Simulation summary

Crystal & Symmetry & System & Method & Remark & Result & measured \\
\hline
hafnon (HfO$_{4}$Si) & - & -0.5% uniaxial strain parallel to [001] & HSE06 hybrid DFT & - & volume 10.6 Å³ per atom & unstrained HfO4Si (I41/amd): volume = 10.73 Å³/atom (diffraction) \\
Sb4TeSe3Cl4 & P3m1 & - & DFT-LDA & - & lowest zone-center optical phonon frequency (negative if imaginary) 59.29 cm^-1 & - \\
C$_{6}$H$_{10}$N$_{2}$O$_{4}$ & Ibam, orthorhombic & 1.5 GPa & r²SCAN+D3(BJ) & - & unit cell dimension a 8.189 Å; b-axis length 12.14 Å; c-axis lattice parameter 6.564 Å; volumetric mass density 1.773 g/cc; ⟨d$_{NN}$⟩ 1.125 Å; d$_{min}$(H–first shell) 1.032 Å & C6H10N2O4 (Ibam): a = 8.251, b = 12.409, c = 7.026 Å (293 K, diffraction, on the paper's own axes) \\
Pt$_{4}$S$_{5}$SeTe$_{2}$ & P1, triclinic & - & r²SCAN+D3(BJ) & - & calculated energy gap 0.00 eV & - \\
S$_{10}$Ti$_{4}$Zr & P$\bar{3}$m1, trigonal & - & r²SCAN-L & - & calculated direct band gap 0.568 eV & - \\
Au$_{2}$Ga$_{2}$Pd$_{3}$ & C2/m, monoclinic & - & optB88-vdW & - & N(E) within ~0.2 eV of E$_{F}$ 0.343 states/eV per atom & - \\
Li$_{2}$PS$_{2}$SbSe$_{2}$ & Pm, monoclinic & - & PET-MAD-S 1.6 (machine-learned potential) & without LO-TO splitting & ω$_{max}$(Γ) 548 cm^-1 & - \\
C$_{4}$H$_{8}$N$_{2}$O$_{4}$ & C2/m, monoclinic & shear strain of +1.2% between the [100] and [010] directions & PET-MAD-S 1.6+D3(BJ) (machine-learned potential) & - & energy relative to the unstrained structure 0.051 meV atom⁻¹; tangential stress 0.157 GPa & - \\
AgAuS2 & C2/m & +2.25% biaxial strain in the (010) plane & r²SCAN-L & - & calculated energy gap 0.00 eV & - \\
F$_{6}$IrY & R$\bar{3}$, rhombohedral & - & HSE06 hybrid DFT & - & heat of formation -2.93 eV per atom & - \\
CuMo$_{5}$ & C2/m, monoclinic & - & r²SCAN+rVV10 & doubtful: it includes the strain energy of another functional's geometry & heat of formation 0.33 eV per atom & - \\
Cs$_{2}$I$_{5}$Sc & P4/mmm, tetragonal & +0.75% uniaxial strain parallel to [001] & GGA-PBEsol & doubtful & orientationally averaged effective hole mass (harmonic average) 0.787 m_e & - \\
BiHInRb & P3m1, trigonal & - & HSEsol & - & volume 30.2 Å³ per atom & - \\
CdHgMgS$_{4}$Zn & Pmm2, orthorhombic & - & GGA-PBEsol & - & modulus of rigidity (Hill average) 19.72 GPa; Young's modulus E in the Hill approximation 53.66 GPa; Poisson's ratio (Voigt–Reuss–Hill average) 0.360; speed of sound (longitudinal, polycrystalline) 4.329 km s⁻¹; polycrystalline transverse sound velocity 2.023 km s⁻¹ & - \\
Nb$_{2}$Se$_{6}$Sr & P$\bar{3}$1m, trigonal & - & HSE06 hybrid DFT & - & calculated energy gap 1.22 eV & - \\
Cu$_{2}$LuO$_{2}$ScSe$_{2}$ & P4mm, tetragonal & - & GGA-PBEsol & doubtful & electron effective mass 0.22 m_e & - \\
N$_{2}$OTaY & Pmc2$_{1}$, orthorhombic & - & GGA-PBEsol & - & volume 12.8 Å³ per atom & - \\
FeIr$_{2}$Mg & Fm$\bar{3}$m, cubic & - & GGA-PBEsol & - & magnetization M 1.01 μB/atom & - \\
Mo$_{2}$NbS$_{4}$Se$_{2}$ & P3m1, trigonal & - & vdW-DF2 & - & N(E) within ~0.2 eV of E$_{F}$ 0.326 states/eV per atom & - \\
CuF$_{4}$Sc & P$\bar{4}$3m, cubic & 4 GPa & AM05 & - & calculated direct band gap 1.629 eV & - \\
O1-NiO$_{2}$ & - & -3% uniaxial strain parallel to [0001] & r²SCAN+D3(BJ) & - & calculated energy gap 1.23 eV & - \\
Ge$_{3}$Nb$_{2}$SiTa$_{4}$Zr$_{2}$ & I4mm, tetragonal & +1.6% uniaxial strain parallel to [001] & r2SCAN meta-GGA & - & average transverse strain -0.316 % & - \\
Sr4Sn3Si & Pmm2 & +1.5% uniaxial strain along [001] & MACE-MPA-0 (machine-learned potential) & - & volume 33.4 Å³ per atom & - \\
Al$_{2}$Ca$_{2}$MgTl$_{4}$ & P$\bar{1}$, triclinic & P$\bar{1}$ ordered phase, 67% dissimilar pairs & PET-OMAD-S (machine-learned potential) & - & volume 24.6 Å³ per atom & - \\